Simulation summary

Q: What does HSE06 give for a (110) slab of tetragonal RuPt8 [I4/mmm] (11.7 Å film)?
A: The electronic density of states near the Fermi level (within about 0.2 eV) is 1.069 states/eV per atom.

Q: What does WC give for Sr substituting for Mg in MgW2O6 [Pmn21] (1 in 4)?
A: The electronic density of states near the Fermi level (within about 0.4 eV) is 0.277 states/eV per atom.

Q: What does r2SCAN give for Cs2MgBr4 [I4/mmm]?
A: The V/N is 37.1 Å³/atom.

Task: estimate the PBEsol result for tetragonal NbNO [I41md].
Answer: V/N 13.0 Å³/atom
When NbNO (P21/c) is measured, the volume is 10.65 Å³/atom (diffraction).

Q: What does LDA give for monoclinic Rb3NbSeSTe2 [Cm]?
A: The V/N is 35.4 Å³/atom.

Task: estimate the r2SCAN+SOC result for a (110) slab of tetragonal Ta2MoPd [P4/mmm] (11.4 Å film).
Answer: WF 4.61 eV

Q: What does PBEsol give for a neutral manganese-on-platinum antisite defect (next to 1 Mn and 11 Pt) in tetragonal MnPt8 [I4/mmm] (27-atom cell)?
A: The electronic density of states near the Fermi level (within about 0.4 eV) is 1.095 states/eV per atom, the spin polarization around the Fermi energy is 29.98 % and the largest single-site spin moment (m_max) is 3.690 Bohr magnetons.

Task: estimate the r2SCAN result for a (100) slab of orthorhombic KCd2F5 [Immm] (8.7 Å film).
Answer: calculated direct gap Eg,dir 4.000 eV

Task: estimate the HSEsol result for a molybdenum-for-niobium substitution (site 1 of 2) in hexagonal Nb4B2SnAs [P-6m2] (1 in 16).
Answer: electronic density of states near the Fermi level (within about 0.4 eV) 0.261 states/eV per atom

Q: What does r2SCAN give for a neutral Zr-on-Pt antisite (next to 4 Al and 8 Pt) in ZrPt6Al [P4/mmm] (32-atom cell, from the pure elements)?
A: The energy of formation is -1.39 eV.

Q: What does r2SCAN+SOC give for a neutral iridium-on-vanadium antisite defect in tetragonal VWIr2 [P4/mmm] (32-atom cell, from the pure elements)?
A: The energy of formation is 0.40 eV.

Q: What does PBEsol give for a (100) slab of tetragonal YPt2Cu2 [I4/mmm] (7.5 Å film)?
A: The γ_surf is 1.61 J m-2.

Q: What does MACE-MPA-0 (machine-learned potential) give for Co substituting for In (site 1 of 2) in In3Te4 [R-3m] (1 in 12) (remark: doubtful: it includes the strain energy of another functional's geometry)?
A: The substitution energy is 1.06 eV.

Q: What does r2SCAN+D3(BJ) give for monoclinic MoReS2Te2 [Cm]?
A: The electronic density of states near the Fermi level (within about 0.4 eV) is 0.234 states/eV per atom.

Q: What does r2SCAN give for a (010) slab of double perovskite La2NiTiO6 (8.3 Å film)?
A: The net spin moment is 0.20 μ_B/atom.

Q: What does PBEsol give for fergusonite GdNbO4?
A: The hole effective mass (harmonic mean over directions) is 1.626 mₑ and the largest single-site spin moment (m_max) is 6.809 Bohr magnetons.

Q: What does MACE-MPA-0 (machine-learned potential) give for a neutral Te vacancy (site 4 of 4) in In7GaTe8 [C2] (32-atom cell, from the pure elements)?
A: The energy of formation is 1.30 eV.

Task: estimate the HSE06+D3(BJ) result for a sheet of monoclinic TaSn2S4Se2 [C2/m] (1 layer).
Answer: electronic density of states near the Fermi level (within about 0.2 eV) 0.151 states/eV per atom

Q: What does r2SCAN+rVV10 give for a sulfur-for-selenium substitution (6-fold site) in a sheet of Bi2Se2Te (1 in 14) (remark: doubtful)?
A: The ionisation energy is 5.68 eV.

Task: estimate the HSE06 result for Al substituting for Zn (5-fold site) in Sr2ScPt4Zn3 [C222] (1 in 9) (remark: doubtful: it includes the strain energy of another functional's geometry).
Answer: substitution energy -1.00 eV

Task: estimate the LDA result for a sheet of hexagonal PtTe2 [P63mc] (1 layer).
Answer: electron affinity (EA) 4.31 eV

Q: What does r2SCAN give for a (11-20) slab of rhombohedral La2RuAlO6 [R-3] (5.5 Å film)?
A: The γ_surf is 1.07 J m-2.

Task: estimate the HSE06 result for a bismuth-for-titanium substitution in MAX-phase Ti2GaC (1 in 16).
Answer: substitution energy 5.77 eV

Task: estimate the PBEsol result for a (110) slab of monoclinic Ba4PtAg2 [C2/m] (13.5 Å film).
Answer: WF 2.42 eV

Task: estimate the r2SCAN result for a (001) slab of monoclinic KAsF6 [C2/m] (8.4 Å film).
Answer: γ_surf 0.06 J m-2

Q: What does PBEsol give for a (001) slab of orthorhombic In4GeS3 [Pmmn] (8.5 Å film)?
A: The γ_surf is 0.34 J m-2.

Task: estimate the r2SCAN result for triclinic ordered Ba2InTe2.5Se1.5 [P1].
Answer: V/N 36.2 Å³/atom

Task: estimate the r2SCAN result for a neutral vacant niobium site (site 1 of 2) in a sheet of SnTiNb2S8 (36-atom cell, from the pure elements).
Answer: energy of formation 3.86 eV

Q: What does r2SCAN give for a lithium-for-gold substitution in cubic Nb6RuAu [Pm-3] (1 in 4)?
A: The unit-cell parameter a is 5.169 Å, the average distance from the impurity site to the 12 nearest atoms is 2.879 Å and the change in average atomic volume is -0.540 %.

Q: What does AM05 give for an iodine-for-tellurium substitution (next to 1 Hg, 1 Mg and 2 Zn) in monoclinic ordered Mg0.5Hg0.25Zn0.25Te [Pm] (1 in 16)?
A: The calculated widest gap in the density of states around EF is 0.888 eV and the calculated occupied-unoccupied gap is 0.000 eV.

Q: What does r2SCAN give for the (010) surface of Na6MgSn2 [C2/m] (10.9 Å film)?
A: The calculated E_gap is 0.00 eV.

Task: estimate the WC result for Sc6InGaN8 [C2] (remark: doubtful: it includes the strain energy of another functional's geometry).
Answer: mixing energy relative to Sc3InN4 and Sc3GaN4 in the C2/c structure 7.035 meV atom⁻¹